Formula  Space group  Case  expt.  Method  Volume per atom [Å³/atom]
Cd₄SSeTe₂  Pm  at 1.5 GPa  -  DFT-PBE  30.7
Sr2NbTiO6  P4/mmm  -1.6% uniaxial strain along [001]  -  DFT-PBE  12.7
ordered Sn₀.₂₅Ge₀.₆₂₅Si₀.₁₂₅  Pm  -  -  DFT-PBE  26.5
ordered In₀.₅Ga₀.₅S  P6̄m2  -  -  PBE+D3(BJ)  23.8
ordered W₀.₅Mo₀.₅Al₅  P312  -  -  EAM (force field)  17.0
Hf₃Zr₂S₃Se₇  P3m1  (0001) biaxial strain, ε = -0.75%  -  rVV10  24.7
HgO  P3221  -  HgO (Imm2): volume = 16.13 Å³/atom (diffraction)  PBE+D3(BJ)  17.3
PbBi  P4/mmm  -  -  DFT-PBEsol  30.4
intermetallic Mn₂Ir₃Au₃  P4̄m2  -  -  DFT-PBEsol  14.8
platinum germanide (Pt₂Ge)  P6₃/mmc  -  -  DFT-PBE  16.0
ordered Ga₀.₅Al₀.₅As  Cm  (100) biaxial strain, ε = +1.6%  -  DFT-PBEsol  23.6
ordered AlP₀.₅As₀.₅  F4̄3m  -  -  PET-OMAD-S (machine-learned potential)  21.6
In2GaP3  P3m1  -  -  PET-OMat-S (machine-learned potential)  24.6
hafnium zirconium titanium oxide (HfZr₂TiO₈)  Cmm2  -  -  DFT-PBEsol  12.0
ordered Cd₀.₇₅Zn₀.₂₅S  P3m1  (0001) biaxial strain, ε = +1.2%  -  DFT-PBE  25.1
1T-hafnium disulfide  P3̄m1  -  -  PBE+D3(BJ)  21.6
SnHfSiO₆  P2  (001) biaxial strain, ε = -1%  -  DFT-PBEsol  19.7
monoclinic InSe  C2/m  -  -  r2SCAN+D4  27.2
hafnium titanium vanadium nitride (HfTi₂V₂N₅)  R3̄m  +0.8% [0001] uniaxial strain  -  DFT (r2SCAN)  9.6
HfTiGe₂Si₂  F222  (001) biaxial strain, ε = -2.4%  -  PET-OMAD-S (machine-learned potential)  15.1
AuCu3O8  Amm2  at 4 GPa  -  PBE+D3(BJ)  10.2
LuF₃ (lutetium fluoride)  P3̄m1  -  -  PBE+D3  14.2
cubic perovskite lead metastannate  Pm3̄m  -  PbSnO3 (Fd-3m): volume = 15.39 Å³/atom (diffraction)  DFT-PBE  14.0
MnTe₂ (manganese ditelluride)  Pa3̄  -  volume = 27.89 Å³/atom (diffraction)  DFT-PBE  24.5